Simulation summary

[hybrid DFT (HSE06)] Cu2NiSe3 [Cc]: calculated band gap = 0.00 eV
[hybrid DFT (HSE06)] Ca3DySb3 [Cc] (remark: 4f levels left out): calculated band gap = 0.95 eV
[DFT (r2SCAN)] GePdYb [Imm2, no. 44]: calculated band gap = 0.00 eV; vs observed: band gap 0 eV (a metal, no gap)
[hybrid DFT (HSE06)] Li₃Ni₄O₈Sb [C2/m, no. 12]: calculated band gap = 3.29 eV